compound, space group, case, experiment, method, remark, result
ordered Mg0.5Cd0.5S, #156, "Ag-on-Cd substitution (site 2 of 3), substituted fraction x = 1/9", -, hybrid DFT (HSE06), -, calculated widest gap near the Fermi level 2.513 eV; calculated gap between filled and empty levels 0.000 eV
MnTa2S6, #12, "2D sheet, 2 layers thick", -, HSE06+D3(BJ), -, work function 5.44 eV
RuRhZnSn, F-43m, "(110) surface, 6.5 Å film", -, HISS+SOC, doubtful: it includes the strain energy of another functional's geometry, surface energy 1.88 J/m²
SrMgPd5P2, P4/mmm, -, -, DFT-LDA, -, density of states within about 0.4 eV of the Fermi level 0.339 states/eV per atom
Na3B20, #65, -, -, v2-sregTM, -, density of states within about 0.4 eV of the Fermi level 0.088 states/eV per atom
Sc5CN4, I4/m, -, -, hybrid DFT (HSE06), -, density of states within about 0.4 eV of the Fermi level 0.219 states/eV per atom
MgAu2AgAl2, #164, -, -, PET-MAD-S 1.6 (machine-learned potential), without LO-TO splitting, highest zone-center phonon 264 cm⁻¹
Tl3BS3, P21/m, "Al substituting for B, 1 in 4", -, r2SCAN+rVV10, -, substitution energy -0.86 eV
L12 Fe3Pt, Pm-3m, -, ordered moment 2.7 μB (for Fe), r2SCAN+rVV10, -, density of states within about 0.4 eV of the Fermi level 0.848 states/eV per atom; spin polarisation near the Fermi level -75.60 %; largest spin moment on one atom 3.094 μB
Ba2Pt2Al, #166, "(10-10) surface plane, 7.5 Å thick film", -, DFT-LDA, -, work function 3.09 eV
Co2Ni2Cu3, #160, -, -, EAM (force field), -, shear modulus (Hill average) 66.41 GPa; Young's modulus (Hill average) 172.9 GPa; elastic constant C11 262.5 GPa; elastic constant C12 101.9 GPa; elastic constant C13 76.36 GPa; elastic constant C33 272.8 GPa
Y3Au5, #189, "(10-10) surface plane, 18.9 Å thick film", -, r2SCAN+SOC, -, density of states within about 0.2 eV of the Fermi level 0.629 states/eV per atom